Formula; Space group; Theory; Volume [Å^3/atom]; expt.
trigonal Mn4Nb2O9; P-3c1; r2SCAN; 11.5; volume = 10.96 Å³/atom (diffraction)
orthorhombic Ba2LaNi3O7; Pmmm; r2SCAN; 13.7; -
monoclinic MnTaO4; P2/c; r2SCAN; 10.9; -
CaGeO3 perovskite; Pnma; r²SCAN+rVV10; 10.3; volume = 10.32 Å³/atom (diffraction)
GaVO4; Cmcm; r²SCAN+U; 11.5; -
monoclinic Cu2SiS3; -; r²SCANh; 17.5; -
cubic Ag3(SO4)F; P-43m; rev-vdW-DF2; 14.0; -
hexagonal Pr3HfSb5; P63/mcm; r2SCAN; 28.1; -
Suzuki phase Na6CdCl8; -; HSE06; 24.2; -
Mg3Ni2O4(O2); C2/m; r2SCAN; 9.4; -
rhombohedral Sb2TeSe2; R-3m; r²SCAN+rVV10; 28.9; Sb2TeSe2 (R3m): volume = 28.79 Å³/atom (diffraction)
MgTi2O4; P41; r²SCAN+U; 11.2; -